DFT results

According to SevenNet-0 (machine-learned potential), WZ AsIn (+1% biaxial (0001) strain at constant perpendicular cell length) (remark: without LO-TO splitting) has a highest Γ-point phonon frequency of 185 cm^-1. In the lab, AsIn (P63mc) shows a highest zone-centre phonon of 217.2 cm⁻¹ (nanostructure, 78 K, Raman scattering).

According to PBEsol, CNTaW (R3m, #160) (remark: without LO-TO splitting) has a highest Γ-point phonon frequency of 759 cm^-1.

According to r2SCAN, SiTi (Pm-3m, #221) (under 1.5 GPa) (remark: without LO-TO splitting) has a highest Γ-point phonon frequency of 280 cm^-1.

At the r2SCAN level, KMgH3 (Pm-3m) (+0.75% biaxial strain in the (001) plane) (remark: without LO-TO splitting) shows a highest Γ-point phonon frequency of 1232 cm^-1.

According to SevenNet-0 (machine-learned potential), GeO6Sn2Zn (R3, #146) (remark: doubtful: it relaxed to a cell whose proportions differ from the given one's by over 8%; without LO-TO splitting) has a highest Γ-point phonon frequency of 607 cm^-1.

According to MACE-MPA-0 (machine-learned potential), GdLiAl3 (I4mm) (remark: without LO-TO splitting) has a highest Γ-point phonon frequency of 530 cm^-1.

At the PET-MAD-S 1.6 (machine-learned potential) level, Zr3TiN4 (P4/mmm) (+1.5% biaxial strain in the (001) plane, other dimensions held) (remark: without LO-TO splitting) shows a highest Γ-point phonon frequency of 588 cm^-1.

According to PBEsol, AlIn2N4Y (Pm, #6) (remark: without LO-TO splitting) has a highest Γ-point phonon frequency of 680 cm^-1.

At the LDA level, CdCl2-type Cl2Ni (under 1.5 GPa) (remark: without LO-TO splitting) shows a highest Γ-point phonon frequency of 291 cm^-1.

At the MACE-MPA-0 (machine-learned potential) level, CdHgSSe (P3m1, #156) (remark: without LO-TO splitting) shows a highest Γ-point phonon frequency of 223 cm^-1.

According to MEAM (force field), Fe13Mn3 (P4/mmm, #123) (remark: without LO-TO splitting) has a highest Γ-point phonon frequency of 281 cm^-1.

According to EAM (force field), AgAl7 (R-3m, #166) (remark: without LO-TO splitting) has a highest Γ-point phonon frequency of 300 cm^-1.

According to MACE-MPA-0 (machine-learned potential), C3Pb2Si3Sn2 (R3m, #160) (remark: without LO-TO splitting) has a highest Γ-point phonon frequency of 751 cm^-1.

According to PBEsol, O6Si2Ti (C222, #21) (remark: without LO-TO splitting) has a highest Γ-point phonon frequency of 1149 cm^-1.

According to MACE-MPA-0 (machine-learned potential), Hf2LaNaO6 (I-42m, #121) (remark: without LO-TO splitting) has a highest Γ-point phonon frequency of 781 cm^-1.

According to PET-OMat-S (machine-learned potential), GaInSb2 (P3m1, #156) (under uniaxial strain of +2% in the [11-20] direction) (remark: without LO-TO splitting) has a highest Γ-point phonon frequency of 189 cm^-1.

At the SevenNet-0+D3(BJ) (machine-learned potential) level, Al2O6SrTi (R32, #155) (remark: without LO-TO splitting) shows a highest Γ-point phonon frequency of 849 cm^-1.

According to PBE, AlBiLuO6Sc (R3, #146) (using the ScGaBiAlO6 cell parameters) (remark: without LO-TO splitting) has a highest Γ-point phonon frequency of 746 cm^-1.

At the vdW-DF level, GeHgN2 (P-6m2, #187) (remark: without LO-TO splitting) shows a highest Γ-point phonon frequency of 475 cm^-1.

According to SevenNet-l3i5 (machine-learned potential), B2 AlIr (Pm-3m, #221) (using the AlCu cell parameters) (remark: without LO-TO splitting) has a highest Γ-point phonon frequency of 289 cm^-1.

At the PBE level, InO3Sc (R3c, #161) (remark: without LO-TO splitting) shows a highest Γ-point phonon frequency of 606 cm^-1.

At the PBEsol level, Ge4Se3Te (R3m, #160) (under 2 GPa) (remark: without LO-TO splitting) shows a highest Γ-point phonon frequency of 154 cm^-1.

At the PBE level, Ti (P6/mmm, #191) (remark: without LO-TO splitting) shows a highest Γ-point phonon frequency of 219 cm^-1.

At the PBEsol level, AlGa2InSe6 (R3, #146) (remark: without LO-TO splitting) shows a highest Γ-point phonon frequency of 279 cm^-1.

According to r2SCAN, Al2NP (R3m, #160) (under uniaxial strain of +0.8% in the [1-100] direction) (remark: without LO-TO splitting) has a highest Γ-point phonon frequency of 657 cm^-1.

According to rigid-ion Morse (force field), ZnTiO3 (Pm-3m) (at 8 GPa) (remark: without LO-TO splitting) has a highest Γ-point phonon frequency of 836 cm^-1.

According to SevenNet-0+D3(BJ) (machine-learned potential), InAlPAs (P3m1) (-1% biaxial strain in the (0001) plane) (remark: without LO-TO splitting) has a highest Γ-point phonon frequency of 400 cm^-1.

According to MACE-MPA-0 (machine-learned potential), Ti3C2Ge (P63/mmc) (remark: without LO-TO splitting) has a highest Γ-point phonon frequency of 673 cm^-1. In the lab, Ti3C2Ge (P63/mmc) shows a highest zone-centre phonon of 664 cm⁻¹ (highest Raman-active mode, A1g, Raman spectroscopy).

According to PBEsol, TaWC2 (P4/mmm) (-0.75% biaxial strain in the (001) plane) (remark: without LO-TO splitting) has a highest Γ-point phonon frequency of 628 cm^-1.

At the PET-OMat-S (machine-learned potential) level, ScTl3C3 (P63/mmc) (remark: without LO-TO splitting) shows a highest Γ-point phonon frequency of 511 cm^-1.

At the EAM (force field) level, WMo2 (P-3m1) (+2.4% uniaxial strain along [0001]) (remark: without LO-TO splitting) shows a highest Γ-point phonon frequency of 255 cm^-1.

At the SevenNet-0 (machine-learned potential) level, D022 Al3Ti (remark: without LO-TO splitting) shows a highest Γ-point phonon frequency of 287 cm^-1.